Calculated properties

| compound | symmetry | case | theory | remark | result | measured |
|---|---|---|---|---|---|---|
| triclinic sodium lithium iron oxide Na₈Li₉Fe₄O₁₆ | P1, No. 1 | - | r2SCAN+U | - | formation energy from the elements -1.75 eV atom⁻¹ | - |
| trigonal Hf₂CN₄ | P-3m1, No. 164 | - | r2SCAN+rVV10 | - | formation energy from the elements -1.34 eV atom⁻¹ | - |
| triclinic gallium tantalum vanadium fluoride Ga₈Ta₇VF₄₈ | P1, No. 1 | - | r²SCAN | - | crystal density 4.28 g/cm³; energy relative to the most stable decomposition products 84 meV atom⁻¹; cohesive energy of the solid 4.97 eV atom⁻¹ | - |
| monoclinic lanthanum magnesium titanate | P2₁/c, No. 14 | - | r2SCAN+U | - | formation energy from the elements -3.62 eV atom⁻¹ | - |
| tetragonal intermetallic ScPd₂In₄ | P4/mmm, No. 123 | - | r²SCAN | - | K_0 94 GPa | - |
| (112) tetragonal yttrium zirconium nitride YZr₂N₃ surface | I4/mmm, No. 139 | - | r2SCAN+rVV10 | - | surface energy 2.03 J/m^2 | - |
| Ba3MoO6 | R-3 | - | r2SCAN+rVV10 | - | volume 18.2 Å^3/atom | - |
| zinc blende gallium antimonide | - | - | r²SCAN | - | crystal density 5.51 g/cm³; energy relative to the most stable decomposition products -232 meV atom⁻¹; cohesive energy of the solid 2.92 eV atom⁻¹ | density = 5.6137 g/cm³ (single crystal, 298 K), cohesive energy = 139 kcal/mol (four-coordinate structure) |
| TaNiB | Cmcm | (010) surface, no spin | r2SCAN+rVV10 | - | work function Φ 5.15 eV | - |
| rhombohedral potassium magnesium carbonate | R-3m, No. 166 | - | HSE06 | - | calculated energy band gap 6.17 eV | - |
| CrBr3 | R-3 | - | HSE06 | - | calculated direct band gap 3.12 eV | optical gap = 1.68 eV (4.2 K, optical absorption) |
| URu2Pt | P4/mmm | - | r²SCAN | - | crystal density 16.41 g/cm³; energy relative to the most stable decomposition products -33 meV atom⁻¹; cohesive energy of the solid 6.49 eV atom⁻¹; density of states at the Fermi level 0.65 per eV per atom | - |
| luzonite-type Ga₃InP₄ | - | - | HSE06 | - | calculated direct band gap 2.05 eV; calculated band gap including spin-orbit coupling 2.01 eV | - |
| Nb3Al2C | P4132 | - | r²SCAN | - | shear modulus G 124 GPa; tensile modulus 308 GPa | - |
| (211) tetragonal Nb₃Sb₂Te₅ surface | P4₂/mnm, No. 136 | - | r²SCAN | - | work function Φ 4.64 eV | - |
| tetragonal hafnium titanium antimonide HfTi₃Sb₂ | I4mm, No. 107 | - | r²SCAN | - | calculated energy band gap 0.00 eV | - |
| (010) orthorhombic calcium germanide CaGe surface | Cmcm, No. 63 | - | r2SCAN+rVV10 | - | surface energy 0.65 J/m^2 | - |
| monoclinic USb₂O₆ | C2/m, No. 12 | - | r2SCAN+U+rVV10 | - | K_0 49 GPa | - |
| TiO(SO4) | Pnma | (100) surface | r²SCAN | - | ionization potential (IP) 8.77 eV | - |
| Ni3(AsO4)2 | Cmce | neutral Ni vacancy | r2SCAN+U | - | change in net spin moment caused by a single vacancy -4 μ_B | - |
| monoclinic perovskite bismuth manganite | C2/c, No. 15 | - | r2SCAN+rVV10 | - | shear modulus G 58 GPa; tensile modulus 153 GPa | - |
| (113) orthorhombic rhenium dioxide trifluoride surface | Cmce, No. 64 | - | r2SCAN+rVV10 | perhaps lowered by a distortion | surface energy 0.12 J/m^2 | - |
| tetragonal magnesium indium sulfide | P4₁22, No. 91 | - | r²SCAN | - | net magnetization 0.00 Bohr magnetons per atom | - |
| high-temperature barium metasilicate | - | substitutional iron impurity at the silicon site (FeSi) | r2SCAN, against HSE06's band edges | - | position of the defect's donor level below E_CBM 5.01 eV; acceptor ionisation energy (E_A − E_V) 2.65 eV; distance of the deepest charge transition level from the closer band edge 2.65 eV | - |
| Zr4C3 | C2/m | - | PBEsol | - | volume 14.5 Å^3/atom | - |
| rock-salt MgSe | Fm-3m | - | r2SCANh | - | net magnetization 0.00 Bohr magnetons per atom | - |
| GdCd2Sn | I4/mmm | - | r²SCAN | - | volume 25.1 Å^3/atom | - |
| trigonal magnesium beryllium phosphide MgBe₂P₂ | P-3m1, No. 164 | - | r²SCAN | - | formation energy from the elements -0.57 eV atom⁻¹ | - |
| BaYCl5 | C2/c | - | r²SCAN | - | K_0 42 GPa | - |
| β-beryllium oxide | - | - | HSE06 | - | valence-band N_v*K* at the HSE06 level 3.4; m_h* in the lightest direction (HSE06) 1.23 m_e; largest eigenvalue of the HSE06 hole effective mass tensor 2.90 m_e; minimum vertical separation between the two highest valence bands near the VBM (HSE06) 0.02 eV; assured hole Fermi surface complexity factor (HSE06) 3.4; assured hole DOS mass m_dh calculated with the HSE06 hybrid functional 3.43 m_e | - |
| RbSr2Nb3O10 | P4/mmm | - | r²SCAN | - | calculated energy band gap 1.99 eV | - |
| HgBe15Se8S8 | Fmm2 | - | r2SCANh | - | volume 16.3 Å^3/atom | - |